DFT results

We ran DFT (PBEsol) on CuCeGe in #194 (-0.8% biaxial strain in the (0001) plane) and found that its cell volume per atom is 19.6 Å³ per atom. When unstrained CuCeGe (P63/mmc) is measured, the volume is 21.15 Å³/atom (diffraction).
When Sc3HfTa2P6 in C2/m is calculated with HSEsol, the DOS within ~0.4 eV of EF is 0.273 states/eV per atom.
We ran MACE-MPA-0 (machine-learned potential) on Hf2Mo in Cmcm (+2% uniaxial strain along [010]) and found that its cell volume per atom is 20.0 Å³ per atom.
We ran HSE06 hybrid DFT on MoW2Nb in #216 and found that its cell volume per atom is 16.1 Å³ per atom.
We ran SOGGA11 on Be2SnGeP4 in I-4 and found that its cell volume per atom is 18.5 Å³ per atom.
When half-Heusler RhScTe is calculated with r2SCAN meta-GGA, the ΔEf is -1.21 eV per atom.
We ran PET-OMat-S (machine-learned potential) on FeSc in #221 and found that its ΔEf is -0.01 eV per atom.
We ran MACE-MPA-0 (machine-learned potential) on TaScMg2O6 in #146 and found that its cell volume per atom is 11.3 Å³ per atom.
When MoAu3Zn2 in P4/mmm is calculated with LAK, the DOS within ~0.2 eV of EF is 0.408 states/eV per atom.
When MgBa2Te2Cl2 in #139 is calculated with r2SCAN meta-GGA, the cell volume per atom is 36.4 Å³ per atom.
We ran DFT-LDA on Al6TaW in #12 and found that its DOS within ~0.2 eV of EF is 0.412 states/eV per atom.
When ordered ZnS0.25Se0.5Te0.25 in #65 is calculated with SevenNet-l3i5 (machine-learned potential), the ΔEf is -0.36 eV per atom.
We ran DFT (PBEsol) on InAl5As3Bi3 in #156 (on the lattice of InAl5As3Sb3) and found that its theoretical electronic band gap is 0.00 eV.
We ran r2SCAN meta-GGA on AuLuOSe in #67 and found that its electron effective mass m* is 0.84 m_0.
We ran r2SCAN meta-GGA on TiMoNiAl in F-43m and found that its DOS within ~0.2 eV of EF is 1.192 states/eV per atom and its ⟨vF⟩ is 2.272 10⁵ m/s.
When LuBiO4 in P2/c is calculated with DFT (PBEsol), the ΔEf is -2.06 eV per atom.
When Ti3N in #182 is calculated with DFT (PBEsol), the ΔEf is -1.08 eV per atom.
When MgLiNaTe2 in #156 is calculated with PET-MAD-S 1.6 (machine-learned potential), the cell volume per atom is 28.0 Å³ per atom.
We ran HSE06 hybrid DFT on CdAgZr2 in #123 (on the lattice of Zr2AgZn) and found that its theoretical electronic band gap is 0.00 eV.
When InTaHf2 in #123 is calculated with PET-OMat-S (machine-learned potential) (remark: without LO-TO splitting), the top zone-centre optical mode is 156 cm⁻¹.
We ran r2SCAN meta-GGA on AuLaSrSTe2 in #63 (+1.6% biaxial strain in the (001) plane) and found that its maximum distance from Au to its first-shell neighbors is 2.770 Å and its strain perpendicular to the (001) plane is -0.952 %.
We ran PET-OMAD-S (machine-learned potential) on ordered W0.5Mo0.5Pt in #47 and found that its shear modulus (VRH average) is 155.3 GPa, its isotropic Young's modulus in the Voigt–Reuss–Hill (VRH) scheme is 396.3 GPa, its Hill-averaged Poisson ratio is 0.276, its polycrystalline longitudinal elastic wave velocity vl is 5.194 km s⁻¹, its vt (polycrystal) is 2.889 km s⁻¹ and its θD from the mean sound velocity is 388.8 K.
When Ir7Ti in #225 (-2% biaxial strain in the (001) plane) is calculated with GFN1-xTB (tight binding) (remark: without LO-TO splitting), the top zone-centre optical mode is 197 cm⁻¹.
We ran B3LYP on PtSn2SSe5 in #156 (at 4 GPa) and found that its theoretical lowest direct band-gap energy E_dir is 1.962 eV.
When ordered In0.75Ga0.25As0.25Sb0.75 in #160 is calculated with r2SCAN meta-GGA, the lowest Γ-point phonon frequency excluding acoustic modes (imaginary reported as negative) is 30.61 cm⁻¹, the mean phonon thermal conductivity κph at a temperature of 300 K is 12.14 W/(m·K), the 300 K lattice thermal conductivity (LTC) transverse to the c axis is 12.68 W/(m·K) and the average κL at 300 K (isotopically pure) is 12.22 W/(m·K).
We ran r2SCAN meta-GGA on CoLuC2 in #38 (+0.75% shear strain between [001] and [010]) (remark: doubtful: the differences between the cells may be largely numerical noise or rounding; without LO-TO splitting) and found that its top zone-centre optical mode is 1331 cm⁻¹.
We ran HSE06 hybrid DFT on NaSbSe2 in #166 and found that its theoretical lowest direct band-gap energy E_dir is 1.454 eV. In experiments on NaSbSe2 (Fm-3m), the band gap is 1.3 eV (298 K, approximate).
When Ti2SeO in #189 is calculated with LAK (remark: doubtful: it includes the strain energy of another functional's geometry), the ΔH_mix relative to TiO (P-6m2) and TiSe (P-6m2) is 456.8 meV atom⁻¹.
We ran HSE06+D3 on SeTe2 in #1 (-0.5% biaxial strain in the (001) plane) (remark: without LO-TO splitting) and found that its top zone-centre optical mode is 196 cm⁻¹.
We ran HSE06 hybrid DFT on LaPtPdIn in R3m and found that its DOS within ~0.2 eV of EF is 0.482 states/eV per atom and its ⟨vF⟩ is 6.329 10⁵ m/s.
We ran PET-OMat-S+D3(BJ) (machine-learned potential) on Ga5InBSb7 in #160 and found that its lowest Γ-point phonon frequency excluding acoustic modes (imaginary reported as negative) is 21.20 cm⁻¹.
When HgCdCuAs2O8 in #1 is calculated with r2SCAN+D3(BJ), the cell volume per atom is 13.6 Å³ per atom.